Simulation summary

## ordered SnS1.25Se0.75 (space group P3m1), under biaxial strain of -4.5% in the (0001) plane
PBE+D3(BJ) results
cell length a: 3.558 Å
c-axis lattice parameter: 24.36 Å
ρ_calc: 5.423 g/cm3
average nearest-neighbor distance: 2.588 Å
shortest Sn–X distance (X in the first shell): 2.551 Å
longest Sn bond length in the first coordination shell: 2.658 Å

## ordered Mg0.75Zn0.25O (space group Pm-3m), under biaxial strain of +0.8% in the (001) plane
PET-MAD-S 1.6 (machine-learned potential) results
E_strain: 1.160 meV per atom
direction-averaged in-plane stress σ_ip (positive for tension): 2.409 GPa

## Mg3NiSi2O8 (space group Pmc21)
r2SCAN results
net magnetization: 0.14 Bohr magnetons per atom

## InGaN2 (space group Cm), +3% uniaxial strain along [001]
PBE0@PBE results
theoretical minimum direct band gap: 2.081 eV
measured: In0.5Ga0.5N (alloy, wurtzite, P63mc): band gap 1.75 eV (film, 295 K, optical absorption)